Calculated properties

According to GGA-PBEsol, ordered VSe<sub>0.5</sub>Te<sub>0.5</sub> (P-6m2, no. 187) (remark: not the ground state) has a near-Fermi-level density of states (DOS, window half-width ≈ 0.2 eV) of 0.721 states/eV per atom, a Fermi velocity averaged over the Fermi surface of 1.823 10⁵ m/s, a spin polarisation near the Fermi level of 41.49 % and a maximum site-projected spin moment of 1.811 μ_B.
According to HSE06@PBE, GeSi<sub>2</sub>N<sub>4</sub> (P2<sub>1</sub>/m, no. 11) (+1.6% biaxial strain in the (001) plane) has a computed direct gap E<sub>g</sub>,dir of 4.883 eV.
At the GGA-PBE level, the lutetium indium sulfide Lu<sub>3</sub>InS<sub>4</sub> (Pm-3m, no. 221) shows a heat of formation of -1.4 eV atom⁻¹.
According to GGA-PBEsol, SrSO<sub>3</sub> (strontium sulfite) (P2<sub>1</sub>/m, no. 11) has a heat of formation of -2.3 eV atom⁻¹. Experimentally, SrSO3 (phase not stated) has a formation enthalpy of -1177 kJ/mol (298 K).
At the GGA-PBE level, C49 zirconium disilicide shows a maximum first-shell Zr–neighbour separation r<sub>max</sub> of 2.989 angstrom.
According to GFN1-xTB (tight binding), WTiSSe<sub>3</sub> (P3m1, no. 156) (+2% biaxial strain in the (0001) plane) has a near-Fermi-level density of states (DOS, window half-width ≈ 0.2 eV) of 0.313 states/eV per atom, a strain-induced change in total energy of 7.097 meV per atom and an avg. in-plane stress (+ = tension) of 2.971 GPa.
According to GFN1-xTB (tight binding), Ga4AlAs5 (I-4) (remark: without LO-TO splitting) has an ω<sub>max</sub>(Γ) of 317 cm⁻¹.
According to SevenNet-0 (machine-learned potential), the strontium calcium zirconium oxide SrCaZr<sub>2</sub>O<sub>6</sub> (I-42m, no. 121) has a mean atomic volume of 14 A^3/atom.
At the GGA-PBEsol level, the copper indium gallium oxide Cu<sub>2</sub>InGaO<sub>4</sub> (P-3m1, no. 164) shows a bulk elastic modulus of 145 GPa.
According to r²SCAN, ordered Sn<sub>0.25</sub>Si<sub>0.75</sub>O<sub>2</sub> (P2/m, no. 10) has a reciprocal of the direction-averaged inverse hole effective mass of 1.336 m_0.
According to MACE-MPA-0+D3(BJ) (machine-learned potential), cubic zirconia (Fm-3m, no. 225) has a mean atomic volume of 11 A^3/atom. In experiments on it, the volume is 11.34 Å³/atom (diffraction).
According to r²SCAN+rVV10, ordered W<sub>0.5</sub>Mo<sub>0.5</sub>Te<sub>2</sub> (P-6m2, no. 187) has a heat of formation of -0.2 eV atom⁻¹.
At the HSE06@PBE level, the zinc hafnium tin oxide Zn<sub>2</sub>HfSnO<sub>6</sub> (R3, no. 146) (-1.5% uniaxial strain along [0001]) shows a computed bandgap of 4.3 eV.
At the vdW-DF-cx level, the titanium bismuth ruthenium oxide TiBiRu<sub>2</sub>O<sub>6</sub> (R3, no. 146) (remark: doubtful: it includes the strain energy of another functional's geometry) shows a heat of formation of -1.5 eV atom⁻¹.
At the PET-OMAD-S (machine-learned potential) level, In<sub>3</sub>Al<sub>3</sub>P<sub>4</sub>As<sub>2</sub> (Cm, no. 8) shows a mean atomic volume of 24 A^3/atom.
According to GGA-PBEsol, Sn<sub>2</sub>PbSeTe<sub>2</sub> (P3m1, no. 156) has a heat of formation of -0.4 eV atom⁻¹.